Computed values

We ran DFT (PBE) on Tl₃AsSe₂S (space group Cm, monoclinic) and found that its lattice parameter a is 7.865 Å, its b lattice parameter is 10.08 Å, its lattice constant c is 6.372 Å, its calculated density is 6.695 g/cc, its mean NN distance is 2.640 Å and its conventional unit-cell parameter β is 120.4 degrees. We ran DFT (PBEsol) on MoCSi (space group I4mm, tetragonal) and found that its lattice parameter a is 2.877 Å, its lattice constant c is 8.264 Å, its calculated density is 6.606 g/cc, its mean NN distance is 2.270 Å, its shortest C–neighbor distance in the first coordination shell is 2.179 Å and its maximum first-shell C–neighbour separation r_max is 2.179 Å. When Cu₉V₃Er₂P₇ (space group Pm, monoclinic) is calculated with DFT (PBE), the lattice parameter a is 9.487 Å, the b lattice parameter is 3.696 Å, the lattice constant c is 9.493 Å and the conventional unit-cell parameter β is 119.9 degrees. We ran DFT (PBEsol) on SnAuAg (space group I4/mmm, tetragonal) (-3% uniaxial strain parallel to [110]) and found that its lattice parameter a is 4.026 Å, its lattice constant c is 14.48 Å, its calculated density is 11.99 g/cc, its mean NN distance is 2.785 Å, its shortest Ag–neighbor distance in the first coordination shell is 2.814 Å and its maximum first-shell Ag–neighbour separation r_max is 3.180 Å. We ran r2SCAN meta-GGA on V₄CN₃ (space group Pm3̄m, cubic) and found that its lattice parameter a is 4.115 Å, its calculated density is 6.142 g/cc, its mean NN distance is 2.058 Å, its shortest V–neighbor distance in the first coordination shell is 2.058 Å and its maximum first-shell V–neighbour separation r_max is 2.058 Å. We ran DFT (PBE) on AlMn₃C (space group Pm3̄m, cubic) (P = 5 GPa) and found that its lattice parameter a is 3.774 Å, its calculated density is 6.294 g/cc, its mean NN distance is 2.044 Å, its shortest Al–neighbor distance in the first coordination shell is 2.669 Å, its maximum first-shell Al–neighbour separation r_max is 2.669 Å and its dilatation ΔV/V is -2.241 %. Experiment gives AlMn3C (Pm-3m) at ambient pressure a = 3.869 Å (powder, X-ray diffraction). We ran r2SCAN meta-GGA on CrAgS₂ (space group R3m, rhombohedral) (+1% uniaxial strain parallel to [0001]) and found that its lattice parameter a is 3.516 Å, its lattice constant c is 20.56 Å, its calculated density is 5.069 g/cc, its mean NN distance is 2.412 Å, its shortest Cr–neighbor distance in the first coordination shell is 2.391 Å and its maximum first-shell Cr–neighbour separation r_max is 2.444 Å. Experimentally, unstrained CrAgS2 (R3m) has a = 3.487 Å. When chalcopyrite AlAgSe₂ (P = 1.5 GPa) is calculated with DFT (PBEsol), the lattice parameter a is 5.872 Å, the lattice constant c is 10.94 Å, the calculated density is 5.157 g/cc, the mean NN distance is 2.440 Å and the mean bond length between the Al site and its 4 nearest neighbours is 2.390 Å. Measurements on AlAgSe2 (chalcopyrite, I-42d) at ambient pressure find a = 5.968, c = 10.77 Å (298 K) and a density of 5.07 g/cm³ (X-ray).